LDA gives scandium aluminum phosphide (ScAlP2) (space group P3m1) a volume of 22.4 Å³ per atom.

SevenNet-0 (machine-learned potential) predicts that HfZrGe2O8 (space group I-4) has a volume of 10.7 Å³ per atom.

PBEsol gives a sheet of copper manganese bromide (Cu2MnBr6) (remark: doubtful: the gap is so narrow that the bands may be crossed or inverted) a calculated energy band gap of 0.12 eV.

r2SCAN+rVV10 gives Ir2RhNiAl4 intermetallic (space group P4mm) (remark: doubtful: it includes the strain energy of another functional's geometry) a formation energy per atom of -0.98 eV atom⁻¹.

LDA predicts that Pb3SnS4 (space group P4/mmm) (+2.4% biaxial strain in the (110) plane, other dimensions held) has an energy relative to the unstrained structure of 13.59 meV/atom and a mean in-plane stress (negative in compression) of 3.562 GPa.

PBE predicts that Mn2SeTe (space group R-3m) ([11-20], [1-100] shear strain component = +1.2%) has a calculated direct band gap of 0.473 eV. Measurements on Mn2SeTe (alloy, P63mc) find a band gap of 2.7 eV (film, UV-visible optical transmission).

HSE06 gives gallium aluminum arsenide (GaAlAs2) (space group P3m1) a calculated energy band gap of 1.62 eV.

r2SCAN+rVV10 predicts that Te-I (+1.2% [0001] uniaxial strain) has an energy relative to the unstrained structure of 0.715 meV/atom and a uniaxial stress (+ tensile, − compressive) of 0.570 GPa.

PBE predicts that Ni (space group Fm-3m) has a net magnetization of 0.66 μ_B/atom. Experiment gives Ni (Fm-3m) a saturation moment per atom of 0.6 μB (bulk value).

PBE predicts that zinc vanadium oxide (ZnV2O6) (space group C2) (+1.5% isotropic strain within the (001) plane) has a calculated energy band gap of 2.53 eV. As measured, unstrained ZnV2O6 (C2/m) has a band gap of 2.09 eV (powder, diffuse reflectance).

PBE predicts that In4Ga4Se6TeS (space group Amm2) (-1% [010] uniaxial strain) has a DOS near E_F (about ±0.4 eV) of 0.053 states/eV per atom, an energy relative to the unstrained structure of 0.273 meV/atom and a uniaxial stress (+ tensile, − compressive) of -0.304 GPa.

MACE-MPA-0 (machine-learned potential) gives HgNO3 (space group R3m) (remark: doubtful: it relaxed to a cell whose proportions differ from the given one's by over 8%) an elastic constant C44 of 1.32 GPa, a Poisson's ratio (Hill) of 0.426, a v_L (polycrystal) of 2.233 km s⁻¹, a polycrystalline transverse sound velocity of 0.800 km s⁻¹ and a θ_D from the mean sound velocity of 102.8 K.